Calculated properties

Formula, Symmetry, Case, measured, Theory, Average volume per atom [Å³ per atom]
tetragonal bismuth oxyiodide, -, -, "volume 24.34 Å³/atom (295 K, diffraction)", r2SCAN+D4, 25
KMg2Sb2, "P-3m1, #164", non-spin-polarized, -, r²SCAN, 33
YCuTe2, "P6_3mc, #186", -, -, r²SCAN, 28
Sr4Fe2Te4I5, "I4/m, #87", -, -, r2SCAN+rVV10, 35